Magnesium substituting for cadmium in Cd4Pt2Ba (space group P42/mnm, #136) (substitution level 1/16) was studied in r2SCAN meta-GGA, where its electronic density of states near the Fermi level (within about 0.4 eV) equals 0.334 states/eV per atom.

The (001) surface of TmS (space group Fm-3m) (5.5 Å film) was studied in DFT (PBEsol), where its computed band gap equals 0.0 eV.

A neutral nickel vacancy (next to 2 Au and 6 Sn) in SnNiAuIn (space group P3m1, #156) (36-atom supercell) was studied in r2SCAN meta-GGA, where its mean outward displacement of first-shell atoms from the defect site equals -0.033 Å and its maximum change in position of a host atom equals 0.061 Å.

Within HSE12s, PdPt5Ge2Si (space group Amm2, #38) is found to have a computed band gap of 0.0 eV.

Lutetium substituting for calcium in cubic CaSiO3 perovskite (substitution level 1/8) was studied in HSE06 hybrid DFT (remark: doubtful), where its cell spin magnetic moment equals 0.250 μ_B and its largest local spin magnetic moment μ_spin equals 0.019 μ_B.

Fe substituting for Mn (15-fold site) in Mn5Si3 (space group P63/mcm) (1 in 20) was studied in DFT (PBEsol), where its energy of substitution equals 0.1 eV.

A (10-10) slab of GaVO3 (space group P63/mmc, #194) (8.2 Å thick layer) was studied in r2SCAN meta-GGA (remark: doubtful), where its surface energy σ equals 1.3 J/m^2.

A (100) slab of Zn4CdMgO6 (space group C2/m, #12) (6.5 Å thick layer) was studied in r2SCAN meta-GGA, where its E_vac − E_VBM equals 5.5 eV.

Zirconium substituting for titanium in Al2AuTi (space group P4/mmm, #123) (12.5% Zr substitution) was studied in r2SCAN meta-GGA, where its electronic density of states near the Fermi level (within about 0.4 eV) equals 0.436 states/eV per atom.

WBaO4 (space group C2/c, #15) was studied in r2SCAN meta-GGA, where its computed largest energy gap near the Fermi level equals 5.139 eV and its computed energy of the lowest unoccupied state relative to the highest occupied state equals 5.139 eV.

Within SOGGA, V2Nb2C3 (space group C2/m, #12) (remark: doubtful: it includes the strain energy of another functional's geometry) is found to have an E_form of -0.6 eV/atom.

A (001) slab of MnLiF4 (space group P21/c, #14) (13.1 Å thick layer) was studied in MACE-MPA-0 (machine-learned potential), where its surface energy σ equals 0.4 J/m^2.

Within rVV10, a two-dimensional crystal of ordered ZrS0.5Se0.5Te (space group Pm, #6) (3-layer stack) (remark: doubtful) is found to have a work function of 5.0 eV.

Within PBEsol+DMFT, a neutral platinum-on-palladium antisite in PdPt4FeP (space group P4/mmm, #123) (28-atom supercell) (remark: not the ground state) is found to have a maximum long-time d-shell magnetic moment in the paramagnetic phase of 3.080 μ_B and a max. d-shell μ_inst of 3.181 μ_B.

A (001) slab of V2NiO6 (space group C2/c, #15) (10.6 Å thick layer) was studied in r2SCAN meta-GGA, where its surface energy σ equals 0.9 J/m^2.

Within HSE06 hybrid DFT, a (11-20) slab of IrCdRbCl6 (space group P312, #149) (13.0 Å thick layer) is found to have a computed band gap of 2.5 eV.

A (110) slab of Cr4V5 (space group I4/mmm, #139) (18.4 Å thick layer) was studied in HSE06 hybrid DFT, where its computed band gap equals 0.0 eV.

Within DFT (PBEsol), a (110) film of MgNi2Ga (about 8 Å thick) is found to have a computed band gap of 0.0 eV.

Within DFT-LDA, the (11-20) surface of Ti2CAs (space group R-3m) (6.3 Å film) is found to have an electronic density of states near the Fermi level (within about 0.2 eV) of 0.505 states/eV per atom.

Within PET-OMat-S (machine-learned potential), a neutral phosphorus vacancy (next to 2 La and 4 Y) in YLaP2 (space group P4/mmm, #123) (32-site supercell, all Δμ = 0 relative to the elemental phases) is found to have an energy of formation of 2.7 eV.

Within r2SCAN meta-GGA, ordered In0.2Al0.8P0.6Sb0.4 (space group R3m, #160) is found to have a hole conductivity effective mass (directional harmonic mean) of 0.257 m_e.

A (11-20) slab of Mo2Ta2CN (space group P-3m1, #164) (9.3 Å thick layer) was studied in r2SCAN meta-GGA, where its electronic density of states near the Fermi level (within about 0.2 eV) equals 0.558 states/eV per atom.

Bismuth substituting for silicon in wurtz-kesterite FeAg2SiS4 (substitution level 1/4) was studied in mBEEF (remark: doubtful: it includes the strain energy of another functional's geometry), where its energy of substitution equals 2.4 eV.

IrRuO4 (space group I41md, #109) was studied in HSE06 hybrid DFT, where its average volume per atom equals 10 Å^3/atom.

TiHfPt2Se8 (space group P2/m) was studied in r²SCAN-L (remark: doubtful: it includes the strain energy of another functional's geometry), where its formation energy referenced to the P2/m phases of TiPt3Se8 and TiHf3Se8 equals 44.72 meV atom⁻¹.

A (100) slab of Ni2LaSi2 (space group P4/nmm, #129) (6.1 Å thick layer) was studied in r2SCAN meta-GGA, where its surface energy σ equals 1.5 J/m^2.

Zn2Cs2STe2 (space group C2/m, #12) was studied in HISS+SOC, where its computed band gap equals 2.5 eV.

Within HSE06 hybrid DFT, cadmium substituting for gold in Cu4Au4Ge (space group I4/mmm, #139) (substitution level 1/12) is found to have an energy of substitution of 0.0 eV.

A (110) slab of VWO4 (space group I41md, #109) (7.1 Å thick layer) was studied in DFT (PBEsol), where its computed band gap equals 0.0 eV.

Within HSE06 hybrid DFT, a neutral zinc vacancy in Zn2Hg2OF6 (space group Fd-3m, #227) (44-atom supercell) is found to have a computed largest energy gap near the Fermi level of 1.598 eV, a computed energy of the lowest unoccupied state relative to the highest occupied state of 0.000 eV, a cell spin magnetic moment of 2 μ_B and a largest local spin magnetic moment μ_spin of 0.399 μ_B.

Cobalt substituting for titanium in TiO2-II (space group Pbcn, #60) (substitution level 1/8) was studied in RS-DDH, where its computed largest energy gap near the Fermi level equals 1.843 eV, its computed energy of the lowest unoccupied state relative to the highest occupied state equals 1.843 eV, its cell spin magnetic moment equals 1 μ_B and its largest local spin magnetic moment μ_spin equals 0.794 μ_B. As measured, TiO2 (Pbcn) has a band gap of 3.18 eV (powder, nanostructure, valence-loss EELS and UV-VIS diffuse reflectance).

Within BLYP, a neutral silicon vacancy in Pd8Si2S (space group P-1, #2) (33-site supercell, all Δμ = 0 relative to the elemental phases) (remark: doubtful: it includes the strain energy of another functional's geometry) is found to have an energy of formation of 1.3 eV.